## TiAl3 [P4/mmm]
EAM (force field) results
V/N: 17 Å3/atom

## Sc2Ru2Al [Immm], +0.8% biaxial strain in the (001) plane
PBEsol results
remark: without LO-TO splitting
highest phonon wavenumber at q = 0 (without LO–TO splitting): 361 cm^-1

## EuC2 [I4/mmm], +2% biaxial strain in the (001) plane
PET-OMat-S (machine-learned potential) results
min. optical phonon freq. at Γ (imag. as negative): 204.7 cm^-1

## trigonal ZrTiSn2C4 [#156]
r²SCAN results
electron effective mass m*: 0.52 mₑ

## orthorhombic KTlSeS [#46]
r²SCAN results
lattice parameter a: 7.026 Å
cell length b: 8.000 Å
c-axis length: 7.988 Å
mass density: 5.244 g/cc
mean NN distance: 2.818 Å
minimum distance from Tl to its nearest neighbors: 2.584 Å

## rhombohedral Mg2Cd3S3Se2 [#160]
PBEsol results
electron effective mass m*: 0.14 mₑ

## CaAuZn2Si [I4mm], -3.6% uniaxial strain along [100]
r2SCAN+SOC results
average DOS within approximately ±0.2 eV of the Fermi level: 0.318 states/eV per atom
strain energy Es: 8.647 meV atom⁻¹
uniaxial normal stress (compression negative): -3.649 GPa

## monoclinic NaCrTiS4 [#8], at 2.5 GPa
PBEsol results
min. optical phonon freq. at Γ (imag. as negative): 94.67 cm^-1

## tetragonal HfRhPtMg [#119]
optB86b-vdW results
V/N: 16 Å3/atom

## cubic CrFeCoPb [#216]
HISS results
remark: doubtful; without LO-TO splitting
highest phonon wavenumber at q = 0 (without LO–TO splitting): 185 cm^-1

## Zr4PdLi [P4/mmm]
HSE06 results
bulk modulus B0: 72 GPa

## Pt2Cu3Ag3 [Fmmm]
BLYP results
heat of formation: 0.0 eV/atom

## Hf3VP4 [P3m1]
HSE06 results
net magnetic moment μ: 0.3 μ_B/atom

## tetragonal GaSb4P2As3 [#119]
PBEsol results
heat of formation: 0.2 eV/atom

## B3 BeSe, +1% biaxial strain in the (001) plane
PBEsol results
mean electronic dielectric constant ε∞: 6.108
directionally averaged long-wavelength refractive index: 2.471
birefringence (ne − no): -0.015
min. optical phonon freq. at Γ (imag. as negative): 500.1 cm^-1
observed: unstrained BeSe (F-43m): electronic permittivity = 6.1

## orthorhombic Sc4Sb3Se [#25]
r²SCAN results
V/N: 25 Å3/atom

## Cr3Si-type Ti3Pt
optB86b-vdW results
V/N: 16 Å3/atom
observed: volume = 15.91 Å³/atom (diffraction)

## monoclinic LaYLuF3Br6 [#8]
HSE06+D3(BJ) results
electron effective mass m*: 0.70 mₑ

## orthorhombic MoW2N6 [#21]
MACE-MPA-0 (machine-learned potential) results
heat of formation: -0.2 eV/atom

## AgAcPH [P4/nmm], +3.6% shear strain between [100] and [001]
PBEsol results
remark: without LO-TO splitting
highest phonon wavenumber at q = 0 (without LO–TO splitting): 923 cm^-1

## orthorhombic GeClBr [#62], on the lattice of GeClI
r2SCAN+rVV10 results
computed energy band gap: 2.9 eV

## MoPt2-type WPt2, at 8 GPa
HSE06 results
remark: without LO-TO splitting
highest phonon wavenumber at q = 0 (without LO–TO splitting): 203 cm^-1

## orthorhombic LaZnInGa2 [#44]
r²SCAN results
heat of formation: -0.5 eV/atom

## cubic Mg4SnGeO8 [#216]
MACE-MPA-0 (machine-learned potential) results
remark: without LO-TO splitting
highest phonon wavenumber at q = 0 (without LO–TO splitting): 727 cm^-1

## orthorhombic Zr2Ni2Sn [#65]
r2SCAN+SOC results
V/N: 18 Å3/atom
observed: Zr2Ni2Sn (P4/mbm): volume = 17.05 Å³/atom (diffraction)

## hexagonal MoPtSe4 [#187]
PBEsol+DMFT results
maximum long-time d-shell magnetic moment in the paramagnetic phase: 0.084 μ_B
maximum short-time (τ = 0) d-shell moment: 1.772 μ_B
ratio of the quasiparticle effective mass to the band mass: 1.007

## RuAl3 [Pmmn], on the lattice of AgAl3
HSE06 results
average DOS within approximately ±0.2 eV of the Fermi level: 0.471 states/eV per atom

## hexagonal TiNiCuAl [#187]
r²SCAN results
phonon contribution to the basal-plane electrical resistivity at 300 K: 63.99 uOhm cm
e-ph resistivity at 300 K (I ∥ c): 185.5 uOhm cm
λ: 0.942
mean free path of electrons at 300 K: 3.581 nm

## rhombohedral Ba4TeSe3 [#166]
PET-MAD-S 1.6+D3(BJ) (machine-learned potential) results
min. optical phonon freq. at Γ (imag. as negative): 47.60 cm^-1

## SnGe5N8 [F-43m], -1.6% biaxial strain in the (001) plane
PET-MAD-S 1.6 (machine-learned potential) results
directionally averaged lattice thermal conductivity κL at 300 K: 32.09 W/(m·K)
lattice thermal conductivity perpendicular to the c axis at 300 K: 32.57 W/(m·K)
κL along the c axis at 300 K: 31.13 W/(m·K)
average lattice thermal conductivity of the isotopically pure crystal at 300 K: 33.81 W/(m·K)

## monoclinic Mg2BN2Cl [#15]
r²SCAN results
electron effective mass m*: 0.40 mₑ

## monoclinic Mo2WRu3Ni6 [#12], -2.4% biaxial strain in the (001) plane
PBEsol results
V/N: 12 Å3/atom